{"compound": "Cs2Sn2Br4ClI", "space_group": "Amm2", "method": "DFT-HSE06", "mass per unit volume [g cm⁻³]": 3.984, "average nearest-neighbor distance ⟨d_NN⟩ [Å]": 3.026, "lattice parameter along the a axis [Å]": 5.910, "lattice parameter b [Å]": 11.79, "c-axis lattice parameter [Å]": 11.79, "average distance from Cl to the nearest atom [Å]": 2.793}
{"compound": "TiAuZn", "space_group": "P6_3/mmc", "method": "DFT-r2SCAN", "mass per unit volume [g cm⁻³]": 10.68, "average nearest-neighbor distance ⟨d_NN⟩ [Å]": 2.649, "lattice parameter along the a axis [Å]": 4.514, "c-axis lattice parameter [Å]": 5.469, "average Au-site bond length (14 nearest neighbors) [Å]": 3.020}
{"compound": "Mg3ZnHg2O6", "space_group": "Pm", "method": "DFT-HSE06", "mass per unit volume [g cm⁻³]": 7.394, "average nearest-neighbor distance ⟨d_NN⟩ [Å]": 2.037, "lattice parameter along the a axis [Å]": 5.411, "lattice parameter b [Å]": 3.125, "c-axis lattice parameter [Å]": 8.632, "β angle of the conventional unit cell [degrees]": 102.1}
{"compound": "WZrSi2", "space_group": "Imm2", "method": "DFT-r2SCAN", "mass per unit volume [g cm⁻³]": 8.306, "average nearest-neighbor distance ⟨d_NN⟩ [Å]": 2.578, "lattice parameter along the a axis [Å]": 3.286, "lattice parameter b [Å]": 7.782, "c-axis lattice parameter [Å]": 5.180, "average Zr-site bond length (12 nearest neighbors) [Å]": 2.922}
{"compound": "Y2SH4", "space_group": "R-3m", "method": "DFT-r2SCAN", "mass per unit volume [g cm⁻³]": 4.263, "average nearest-neighbor distance ⟨d_NN⟩ [Å]": 2.273, "lattice parameter along the a axis [Å]": 3.718, "c-axis lattice parameter [Å]": 20.88, "average Y-site bond length (7 nearest neighbors) [Å]": 2.256}
{"compound": "C15 LaRu2", "space_group": "Fd-3m", "lab value": "a = 7.71 Å (diffraction)", "method": "DFT-r2SCAN", "mass per unit volume [g cm⁻³]": 10.02, "average nearest-neighbor distance ⟨d_NN⟩ [Å]": 2.870, "lattice parameter along the a axis [Å]": 7.675, "average Ru-site bond length (6 nearest neighbors) [Å]": 2.714}
{"compound": "Ti3WPt2", "space_group": "P4/mmm", "method": "DFT-r2SCAN", "mass per unit volume [g cm⁻³]": 12.65, "average nearest-neighbor distance ⟨d_NN⟩ [Å]": 2.708, "lattice parameter along the a axis [Å]": 3.227, "c-axis lattice parameter [Å]": 9.040, "average Pt-site bond length (14 nearest neighbors) [Å]": 2.918}
{"compound": "CuAg", "space_group": "P-6m2", "lab value": "CuAg (amorphous): density = 9.75 g/cm³ (metallic glass)", "method": "DFT-r2SCAN", "mass per unit volume [g cm⁻³]": 9.735, "average nearest-neighbor distance ⟨d_NN⟩ [Å]": 2.714, "lattice parameter along the a axis [Å]": 2.777, "c-axis lattice parameter [Å]": 4.379, "average Cu-site bond length (12 nearest neighbors) [Å]": 2.745}
{"compound": "zinc-blende ZnS", "space_group": "F-43m", "system": "-1% uniaxial strain along [001]", "lab value": "unstrained ZnS (α, cubic, F-43m): density = 4.09 g/cm³ (293 K)", "method": "DFT-r2SCAN", "mass per unit volume [g cm⁻³]": 4.146, "average nearest-neighbor distance ⟨d_NN⟩ [Å]": 2.332, "minimum first-shell distance around S [Å]": 2.332, "distance from sulfur to the furthest atom in its first coordination sphere [Å]": 2.332, "average lateral strain [%]": 0.377}
{"compound": "LiNi2AsP", "space_group": "Cmcm", "method": "DFT-PBEsol", "mass per unit volume [g cm⁻³]": 5.553, "average nearest-neighbor distance ⟨d_NN⟩ [Å]": 2.355, "lattice parameter along the a axis [Å]": 5.433, "lattice parameter b [Å]": 9.457, "c-axis lattice parameter [Å]": 5.360, "mean separation ⟨d⟩ between phosphorus and its 5 closest neighbors [Å]": 2.215}
{"compound": "NiCoGa2", "space_group": "P4/mmm", "method": "DFT-r2SCAN", "mass per unit volume [g cm⁻³]": 9.086, "average nearest-neighbor distance ⟨d_NN⟩ [Å]": 2.481, "lattice parameter along the a axis [Å]": 2.740, "c-axis lattice parameter [Å]": 6.257, "average Ni-site bond length (12 nearest neighbors) [Å]": 2.586}
{"compound": "HfMgAl2", "space_group": "P4/mmm", "method": "DFT-r2SCAN", "mass per unit volume [g cm⁻³]": 5.947, "average nearest-neighbor distance ⟨d_NN⟩ [Å]": 2.924, "lattice parameter along the a axis [Å]": 4.194, "c-axis lattice parameter [Å]": 4.075, "average Mg-site bond length (12 nearest neighbors) [Å]": 2.938}
{"compound": "Si7C5", "space_group": "P31m", "method": "DFT-r2SCAN", "mass per unit volume [g cm⁻³]": 3.040, "average nearest-neighbor distance ⟨d_NN⟩ [Å]": 1.935, "lattice parameter along the a axis [Å]": 5.543, "c-axis lattice parameter [Å]": 5.267, "mean separation ⟨d⟩ between silicon and its 4 closest neighbors [Å]": 2.009, "mean separation ⟨d⟩ between carbon and its 4 closest neighbors [Å]": 1.922}
{"compound": "Mo3TaSe6Te2", "space_group": "P2/m", "method": "r2SCAN+rVV10", "mass per unit volume [g cm⁻³]": 7.416, "average nearest-neighbor distance ⟨d_NN⟩ [Å]": 2.584, "lattice parameter along the a axis [Å]": 5.899, "lattice parameter b [Å]": 3.410, "c-axis lattice parameter [Å]": 13.34, "β angle of the conventional unit cell [degrees]": 90.21}
{"compound": "Rb4OBr2", "space_group": "I4/mmm", "lab value": "a = 5.444, c = 17.25 Å (diffraction)", "method": "DFT-HSE06", "mass per unit volume [g cm⁻³]": 3.292, "average nearest-neighbor distance ⟨d_NN⟩ [Å]": 2.941, "lattice parameter along the a axis [Å]": 5.481, "c-axis lattice parameter [Å]": 17.38, "average Rb-site bond length (first coordination sphere) [Å]": 2.720}
{"compound": "Sc2GaP", "space_group": "Cmcm", "method": "DFT-r2SCAN", "mass per unit volume [g cm⁻³]": 4.065, "average nearest-neighbor distance ⟨d_NN⟩ [Å]": 2.552, "lattice parameter along the a axis [Å]": 3.854, "lattice parameter b [Å]": 21.04, "c-axis lattice parameter [Å]": 3.840, "average Sc-site bond length (first coordination sphere) [Å]": 2.787}
{"compound": "NiSbAs", "space_group": "P2_1/c", "method": "DFT-r2SCAN", "mass per unit volume [g cm⁻³]": 7.597, "average nearest-neighbor distance ⟨d_NN⟩ [Å]": 2.420, "lattice parameter along the a axis [Å]": 6.201, "lattice parameter b [Å]": 6.052, "c-axis lattice parameter [Å]": 6.217, "β angle of the conventional unit cell [degrees]": 106.9}
{"compound": "NbMo7C4", "space_group": "P3m1", "method": "DFT-r2SCAN", "mass per unit volume [g cm⁻³]": 8.880, "average nearest-neighbor distance ⟨d_NN⟩ [Å]": 2.116, "lattice parameter along the a axis [Å]": 6.130, "c-axis lattice parameter [Å]": 4.670, "mean separation ⟨d⟩ between molybdenum and its 3 closest neighbors [Å]": 2.116, "mean separation ⟨d⟩ between niobium and its 3 closest neighbors [Å]": 2.158}
{"compound": "Mn2CdHgS3Se", "space_group": "Pm", "method": "DFT-HSE06", "remark": "not the ground state", "mass per unit volume [g cm⁻³]": 4.975, "average nearest-neighbor distance ⟨d_NN⟩ [Å]": 2.495, "lattice parameter along the a axis [Å]": 6.737, "lattice parameter b [Å]": 4.146, "c-axis lattice parameter [Å]": 7.145, "β angle of the conventional unit cell [degrees]": 90.07}
{"compound": "ZrSi3C4", "space_group": "R3m", "method": "DFT-r2SCAN", "mass per unit volume [g cm⁻³]": 3.944, "average nearest-neighbor distance ⟨d_NN⟩ [Å]": 1.923, "lattice parameter along the a axis [Å]": 3.184, "c-axis lattice parameter [Å]": 32.16, "average Zr-site bond length (4 nearest neighbors) [Å]": 2.131}
{"compound": "TlAg2InCl6", "space_group": "R-3", "method": "DFT-r2SCAN", "mass per unit volume [g cm⁻³]": 4.229, "average nearest-neighbor distance ⟨d_NN⟩ [Å]": 2.646, "lattice parameter along the a axis [Å]": 6.785, "c-axis lattice parameter [Å]": 22.09, "mean separation ⟨d⟩ between silver and its 3 closest neighbors [Å]": 2.723}
{"compound": "Ti3Ag", "space_group": "P6_3/mmc", "method": "DFT-r2SCAN", "mass per unit volume [g cm⁻³]": 6.126, "average nearest-neighbor distance ⟨d_NN⟩ [Å]": 2.827, "lattice parameter along the a axis [Å]": 5.689, "c-axis lattice parameter [Å]": 4.864, "mean separation ⟨d⟩ between titanium and its 12 closest neighbors [Å]": 2.891, "mean separation ⟨d⟩ between silver and its 12 closest neighbors [Å]": 2.886}
{"compound": "HgZn3STe3", "space_group": "R3m", "method": "DFT-r2SCAN", "mass per unit volume [g cm⁻³]": 6.049, "average nearest-neighbor distance ⟨d_NN⟩ [Å]": 2.560, "lattice parameter along the a axis [Å]": 4.278, "c-axis lattice parameter [Å]": 42.18, "average Zn-site bond length (4 nearest neighbors) [Å]": 2.584}
{"compound": "Al5P3As2", "space_group": "R3m", "method": "DFT-r2SCAN", "mass per unit volume [g cm⁻³]": 2.923, "average nearest-neighbor distance ⟨d_NN⟩ [Å]": 2.388, "lattice parameter along the a axis [Å]": 3.930, "c-axis lattice parameter [Å]": 48.13, "average Al-site bond length (4 nearest neighbors) [Å]": 2.407}
{"compound": "Zr2Te", "space_group": "P6_3/mmc", "method": "DFT-r2SCAN", "mass per unit volume [g cm⁻³]": 6.985, "average nearest-neighbor distance ⟨d_NN⟩ [Å]": 2.950, "lattice parameter along the a axis [Å]": 3.618, "c-axis lattice parameter [Å]": 13.00, "average Te-site bond length (6 nearest neighbors) [Å]": 2.950}
{"compound": "Ti8Al2BiSb", "space_group": "P-1", "method": "DFT-r2SCAN", "mass per unit volume [g cm⁻³]": 6.027, "average nearest-neighbor distance ⟨d_NN⟩ [Å]": 2.814, "lattice parameter along the a axis [Å]": 5.139, "lattice parameter b [Å]": 6.809, "c-axis lattice parameter [Å]": 7.280, "mean separation ⟨d⟩ between antimony and its 12 closest neighbors [Å]": 2.956}
{"compound": "Ta2VN3", "space_group": "P-62c", "method": "DFT-r2SCAN", "remark": "doubtful: two programs disagree under PBEsol", "mass per unit volume [g cm⁻³]": 11.78}
{"compound": "NiAl2", "space_group": "Cmmm", "method": "DFT-r2SCAN", "mass per unit volume [g cm⁻³]": 4.788, "average nearest-neighbor distance ⟨d_NN⟩ [Å]": 2.570, "lattice parameter along the a axis [Å]": 3.858, "lattice parameter b [Å]": 11.45, "c-axis lattice parameter [Å]": 3.539, "average Ni-site bond length (12 nearest neighbors) [Å]": 2.645}
{"compound": "argentous oxide", "space_group": "Imma", "lab value": "Ag2O (cubic, Pn-3m): density = 7.2 g/cm³ (298 K)", "method": "DFT-r2SCAN", "mass per unit volume [g cm⁻³]": 7.792, "average nearest-neighbor distance ⟨d_NN⟩ [Å]": 2.141, "lattice parameter along the a axis [Å]": 7.281, "lattice parameter b [Å]": 8.480, "c-axis lattice parameter [Å]": 3.200, "average O-site bond length (7 nearest neighbors) [Å]": 2.470}
{"compound": "CuSnP2", "space_group": "I-42d", "method": "DFT-r2SCAN", "mass per unit volume [g cm⁻³]": 4.815, "average nearest-neighbor distance ⟨d_NN⟩ [Å]": 2.331, "lattice parameter along the a axis [Å]": 5.505, "c-axis lattice parameter [Å]": 11.11, "average Sn-site bond length (4 nearest neighbors) [Å]": 2.535}
{"compound": "AgCu2Ga", "space_group": "P4/mmm", "method": "DFT-r2SCAN", "mass per unit volume [g cm⁻³]": 9.198, "average nearest-neighbor distance ⟨d_NN⟩ [Å]": 2.655, "lattice parameter along the a axis [Å]": 3.917, "c-axis lattice parameter [Å]": 3.586, "average Ag-site bond length (12 nearest neighbors) [Å]": 2.693}
{"compound": "Rb2LiYF6", "space_group": "Fm-3m", "method": "DFT-HSE06", "mass per unit volume [g cm⁻³]": 3.978, "average nearest-neighbor distance ⟨d_NN⟩ [Å]": 2.318, "lattice parameter along the a axis [Å]": 8.599, "average F-site bond length (2 nearest neighbors) [Å]": 2.150}